Within GGA-PBEsol, stolzite (lead tungstate) is found to have an atomic volume of 15 Å³/atom. Measurements on it find a volume of 14.99 Å³/atom (290 K, diffraction). Within r2SCAN meta-GGA, NaWF6 (space group Fm-3m) is found to have an atomic volume of 18 Å³/atom.